Calculated properties

DFT-r2SCAN predicts that rutile vanadium(IV) oxide (space group P42/mnm) has a maximum local magnetic moment of 0.89 Bohr magnetons, a magnetic polarization J of 0.40 T, a modulus of the electron spin polarization P(EF) of 100 % and an E(lowest non-FM order) − E(FM) of 20 meV per magnetic atom.
DFT-r2SCAN gives BaAu2Zn3 (space group C2/m) a shear modulus of 15 GPa and a Young's modulus of 41 GPa.
DFT-r2SCAN predicts that Mn6Ni16As7 (space group Fm-3m) has an average volume per atom of 12.3 Å3/atom. Experimentally, it has a volume of 12.77 Å³/atom (diffraction).
DFT-r2SCAN predicts that MnNi4Zn3 (space group R-3m) has a shear modulus of 67 GPa and a Young's modulus of 178 GPa.
DFT-r2SCAN predicts that CuHg2GaSe4 (space group I-4) has a shear modulus of 21 GPa and a Young's modulus of 56 GPa.
DFT-r2SCAN predicts that PbZn11Ti24O60 (space group Imm2) has a density of 3.91 g/cc, an energy above the lowest-energy combination of other phases of 123 meV atom⁻¹ and an E_coh of 5.93 eV/atom.
DFT-r2SCAN gives a dilute Ga solute in Co3Ir7 (space group C2/m) a solution energy of Ga of -0.58 eV, a Ga solution enthalpy at saturation of 0.28 eV and a volume change per Ga solute atom of 3.0 Å^3.
DFT-r2SCAN gives the (010) BaNd2NiO5 surface (space group Immm) (remark: 4f levels left out) an E_vac − E_VBM of 4.91 eV.
DFT-r2SCAN gives the (100) Hf2ZrGeO8 surface (space group I-42m) an E_surf of 1.66 J/m2.
r2SCAN+rVV10 predicts that barium indium niobate (space group Fm-3m) has a bulk modulus B0 of 162 GPa.
DFT-r2SCAN gives the (10-17) LiBiS2 surface (space group R-3m) an E_surf of 0.32 J/m2.
DFT-r2SCAN gives barium tellurite (space group P21/m) a formation energy per atom of -2.10 eV/atom.
DFT-r2SCAN gives WRu3Si2 (space group P4/mmm) a bulk modulus B0 of 303 GPa.
DFT-r2SCAN gives G-phase Sc6Co16Si7 a formation energy per atom of -0.54 eV/atom.
DFT-r2SCAN gives Ba6Au3Sb (space group P21/m) a formation energy per atom of -0.78 eV/atom.
DFT-r2SCAN predicts that In2AsTe (space group P4/mmm) has a calculated electronic band gap of 0.00 eV.
r2SCANh gives Sr7Cu16ZnO24 (space group Cm) a density of 5.56 g/cc and an energy above the lowest-energy combination of other phases of 46 meV atom⁻¹.
DFT-r2SCAN gives CuAsSe (space group Pnma) a shear modulus of 27 GPa and a Young's modulus of 71 GPa.
DFT-r2SCAN predicts that KLaSiS4 (space group P21) has a conduction-band density of states effective mass of 2.41 m0, a hole DOS mass of 3.53 m0, a smallest splitting between the lowest and next conduction bands near the conduction band minimum of 0.29 eV, a m*e along the lightest axis of 1.20 m0, an electron effective mass in the heaviest direction of 4.25 m0 and an energy separation between the CBM and the opposite-spin conduction band edge of 0.00 eV.
DFT-r2SCAN gives Ti3NbIn2 (space group Cmmm) a formation energy per atom of -0.23 eV/atom.
r2SCAN+rVV10 gives the (011) surface of K2TeS3 (space group P21/c) an E_vac − E_VBM of 5.46 eV.
DFT-HSE06 predicts that Mg3HgO4 (space group Pmn21) has a HSE06 Fermi surface complexity factor for electrons of 1, a HSE06 electron effective mass along the lightest direction of 0.33 m0, a me* (HSE06, heaviest direction) of 0.37 m0, a HSE06 minimum direct CB1–CB2 splitting near the CBM of 2.44 eV, an assured Fermi surface complexity factor for electrons from HSE06 of 1 and an assured HSE06 electron DOS effective mass of 0.34 m0.
DFT-r2SCAN gives Co3Ir2 (space group C2/m) a bulk modulus B0 of 214 GPa.
DFT-r2SCAN gives Sr2(O2)F2 (space group C2/m) a bulk modulus B0 of 53 GPa.
DFT-PBEsol predicts that niobium(II) sulfide (space group P-6m2) (face: (0 0 1)) (remark: with most of the surface rearranged) has a {001} Wulff area fraction of 11.6 %.
HSEsol gives Zn8GeSi7Sb16 (space group I-4) a formation energy per atom of -0.03 eV/atom.
DFT-r2SCAN gives Fe2Co3Ge (space group Cmmm) a density of 8.59 g/cc, an energy above the lowest-energy combination of other phases of 35 meV atom⁻¹, an E_coh of 4.74 eV/atom and a DOS at EF of 0.23 per eV per atom.
r2SCAN+rVV10 predicts that the (100) Sn15SiH64 surface (space group P1) has an E_surf of 0.10 J/m2.
r2SCAN+rVV10 predicts that MgCN2 (space group R-3m) has a smallest splitting between the lowest and next conduction bands near the conduction band minimum of 3.05 eV, a m*e along the lightest axis of 0.78 m0, an electron effective mass in the heaviest direction of 1.07 m0, an energy separation between the CBM and the opposite-spin conduction band edge of 0.00 eV, a splitting between the lowest and next conduction bands at the conduction band minimum of 3.41 eV and a minimum splitting between the top two valence bands near the VBM of 0.00 eV.
DFT-r2SCAN predicts that antimony dissolved at low concentration in FeSi-type cobalt monosilicide has a solution energy of Sb of 2.02 eV, a Sb solution enthalpy at saturation of 2.21 eV and a volume change per Sb solute atom of 9.7 Å^3.
DFT-r2SCAN gives ZrTa3Ge4 (space group Pm-3m) (no spin) an average volume per atom of 18.4 Å3/atom.
DFT-r2SCAN predicts that Sc3C4 (space group P4/mnc) has a net magnetization of 0.00 μB per atom.